{"formula": "Au10InBi", "sg": "C2, monoclinic", "xc": "DFT (PBEsol)", "enthalpy of formation [eV per atom]": -0.04}
{"formula": "RuWO5", "sg": "I4mm, tetragonal", "xc": "DFT (PBE)", "magnetic moment per atom [Bohr magnetons per atom]": 0.01}
{"formula": "ordered Ru3Ge0.5Sn0.5", "sg": "R-3m, rhombohedral", "xc": "DFT-LDA", "remark": "doubtful", "atomic volume [A^3/atom]": 14.2}
{"formula": "ReSSe", "case": "free-standing 2D crystal", "xc": "r2SCAN meta-GGA", "density of states within about 0.2 eV of the Fermi energy [states/eV per atom]": 0.558}
{"formula": "Pt2Si3C3Sn2", "sg": "P3m1, trigonal", "case": "biaxially strained by -1.2% in the (11-20) plane", "xc": "rVV10", "atomic volume [A^3/atom]": 15.3}
{"formula": "ordered W0.5Mo0.5S1.5Se0.5", "sg": "P3m1, trigonal", "xc": "DFT-LDA", "enthalpy of formation [eV per atom]": -0.95}
{"formula": "CoCuAl", "sg": "P3m1, trigonal", "xc": "EAM (force field)", "remark": "doubtful: it relaxed to a cell whose proportions differ from the given one's by over 8%", "lowest zone-center optical phonon frequency (negative if imaginary) [cm-1]": 88.88}
{"formula": "ordered ZnS0.5Se0.5", "sg": "P3m1, trigonal", "xc": "MACE-MPA-0 (machine-learned potential)", "single-crystal elastic constant C44 [GPa]": 25.39}
{"formula": "MnCoAs", "sg": "P4/nmm, tetragonal", "xc": "MACE-MPA-0 (machine-learned potential)", "bulk modulus B [GPa]": 118}
{"formula": "InGaO3", "sg": "Cm, monoclinic", "case": "uniaxially strained by +1% along [010]", "xc": "DFT (PBEsol)", "atomic volume [A^3/atom]": 12.0, "experiment": "unstrained InGaO3 (P63/mmc): volume 11.42 Å³/atom (diffraction)"}
{"formula": "ordered Zr0.5Ti0.5S2", "sg": "P-6m2, hexagonal", "xc": "PBE+D3(BJ)", "remark": "doubtful", "density of states within about 0.2 eV of the Fermi energy [states/eV per atom]": 0.293}
{"formula": "Ba2H3NO6", "sg": "P-62m, hexagonal", "case": "uniaxially strained by +2% along [0001]", "xc": "PBE+D4", "strain energy [meV per atom]": 1.362, "uniaxial stress (+ tensile, − compressive) [GPa]": 1.578}
{"formula": "ZrHfO4", "sg": "P-4m2", "case": "-1% biaxial strain in the (001) plane", "xc": "DFT (PBE)", "strain along the (001) plane normal [%]": 0.449}
{"formula": "Ru3Ge", "sg": "Pm-3m", "xc": "r2SCAN meta-GGA", "density of states within about 0.2 eV of the Fermi energy [states/eV per atom]": 1.134, "Fermi velocity averaged over the Fermi surface [10⁵ m/s]": 2.871, "spin polarization around the Fermi energy [%]": -6.08}
{"formula": "CdLiBi", "sg": "P4/nmm, tetragonal", "xc": "RPBE+D3", "atomic volume [A^3/atom]": 24.3}
{"formula": "RuNi2Cd", "sg": "Fm-3m", "xc": "SevenNet-l3i5 (machine-learned potential)", "atomic volume [A^3/atom]": 13.8}